At the PBEsol level, ordered Ge0.25Si0.75O2 [C2] (uniaxial strain ε = -1% along [001]) shows a lattice constant a of 7.112 Å, a unit-cell edge length b of 7.106 Å, a c-axis lattice parameter of 6.940 Å, a calculated density of 2.698 g/cm^3, an average distance from each atom to its closest neighbor of 1.634 Å and a smallest first-neighbour distance of oxygen of 1.619 Å.
At the PET-OMat-S+D3(BJ) (machine-learned potential) level, a 2D sheet of Hf2TiS3Se3 (biaxial strain ε∥ = +3%) shows a minimum optical phonon frequency ω_min at the Γ point (imaginary modes negative) of 51.25 1/cm.
At the rev-vdW-DF2 level, nickel chloride (NiCl2) [P-3m1] (under an applied pressure of 3 GPa) shows a calculated density of 4.014 g/cm^3, an average distance from each atom to its closest neighbor of 2.361 Å and a minimum Ni–neighbor distance d_min of 2.361 Å. When NiCl2 (R-3m) at ambient pressure is measured, the density is 3.51 g/cm³ (298 K).
At the PBEsol level, ordered CsI0.5Br0.5 [Fm-3m] (+1.6% biaxial strain parallel to (001), zero out-of-plane strain) (remark: without LO-TO splitting) shows a highest phonon wavenumber at q = 0 (without LO–TO splitting) of 66 1/cm.
At the LAK level, CrN [P-6m2] (+2.25% shear strain between [1-100] and [11-20]) shows an electronic density of states near the Fermi level (within about 0.2 eV) of 0.735 states/eV per atom, a mean Fermi velocity ⟨vF⟩ of 3.226 10⁵ m/s, a ΔE vs. the undeformed cell of 3.300 meV atom⁻¹ and a shearing stress of 5.738 GPa.
At the PBE+D3(BJ) level, Al2Se2ClBr [Pmm2] shows an ε(0) of 14.2.
According to HSE06, ordered Sn0.5Ge0.5 [P63mc] (ε = +1.6% along [11-20], all other strain components zero) (remark: doubtful: the step to a band edge, which was taken from another method's bands, may not hold here) has a computed band gap Eg of 0.00 eV.
At the PBE level, hexagonal FeSe [P63/mmc] shows a bulk modulus B0 of 78 GPa. Experiment gives FeSe (tetragonal, P4/nmm) a bulk modulus of 30 GPa (high-pressure X-ray diffraction).
At the PET-OMat-S (machine-learned potential) level, TiRuO3 [R3c] (remark: doubtful: it relaxed to a cell whose proportions differ from the given one's by over 8%) shows a V/N of 10.4 Å3/atom.
According to PBE0, YInAlN3 [P21] has a computed band gap Eg of 3.91 eV.
At the PBEsol level, Ir2PtPdSi4 [Pm] (on the lattice of Ir2PtCoSi4) shows an electronic density of states near the Fermi level (within about 0.2 eV) of 0.221 states/eV per atom.
According to PBE, copper (Cu) [Fm-3m] has an elastic stiffness c44 of 79.86 GPa, a νH of 0.349, a longitudinal acoustic velocity (polycrystalline average) of 4.882 km/s, a polycrystalline transverse sound velocity of 2.352 km/s and a Debye characteristic temperature from elastic data of 345.5 K. As measured, it has a C44 of 75.8 GPa (fcc), a Poisson's ratio of 0.33 (polycrystal, cast), a longitudinal speed of sound of 4700 m/s (mean value), a transverse speed of sound of 2.26 km/s (polycrystal, 293 K) and a Debye temperature of 320 K (approximate, rounded value).
At the r2SCAN level, Sc2InAl3Mg3O12 [Cm] shows an average electron effective mass of 0.43 m_e.
According to PBE+D3(BJ), In6AlPAs6 [Cm] (remark: doubtful: it includes the strain energy of another functional's geometry) has an E_form of -0.22 eV/atom.
At the PET-MAD-S 1.6 (machine-learned potential) level, Sn2Si2CGe3 [R3m] (-2% biaxial strain in the (0001) plane) shows a V/N of 21.0 Å3/atom.
At the CHGNet 0.3.0+D3(BJ) (machine-learned potential) level, InAl5N6 [P3m1] (under an applied pressure of 15 GPa) shows a V/N of 10.4 Å3/atom.